- AlFe4VSi2 (R-3m, #166): GGA-PBEsol (remark: doubtful: the gap is so narrow that the bands may be inverted) hole effective mass mh* harmonically averaged over directions 0.322 m_e
- B2 RhGa (Pm-3m): MACE-MPA-0 (machine-learned potential) cell volume per atom 14.0 Å³/atom; vs experiment: volume 13.55 Å³/atom (diffraction)
- Cu3Ag (P4/nmm, #129), (1 0 0) slab, 5.5 Å thick: SG4 work function Φ 4.36 eV
- Mo2WNbSe8 (Cm, #8): v2-sregTM DOS near EF (about ±0.4 eV) 0.327 states/eV per atom